compound, space group, system, measured, method, V/N [A^3/atom]
brownmillerite barium indate, -, under uniaxial strain of -1% in the [010] direction, unstrained Ba2In2O5 (Ima2): volume 16.97 Å³/atom (diffraction), SevenNet-0+D3(BJ) (machine-learned potential), 17.3
W2VS4Se2, P3m1, spins ferromagnetic, -, rev-vdW-DF2, 19.1
ErB2C, Pmma, -, -, PET-OMat-S (machine-learned potential), 10.9
Ba2ZrTiN4, "P4mm, tetragonal", -, -, r2SCAN+rVV10, 17.0
BaSrRhSn, R3m, -, -, DFT-r2SCAN, 39.8
ScAgCu2F8, "I-4, tetragonal", "(001) biaxial strain, ε = +2.4%", -, MACE-MPA-0 (machine-learned potential), 13.1
Mo2RhPt, Cmmm, -, -, DFT-PBEsol, 14.6
Ta4MoFe3, I4/mmm, -, -, DFT-PBEsol, 14.5
ordered VSi0.5Ge0.5, "Pmmm, orthorhombic", -, -, DFT-PBEsol, 13.3
SrCoPdO6, "P-31m, trigonal", -, -, DFT-PBEsol, 12.9
face-centered cubic argon, -, -, -, HSE06+D3, 43.6
Zr4VC3N2, "R-3m, rhombohedral", -, -, DFT-PBEsol, 11.6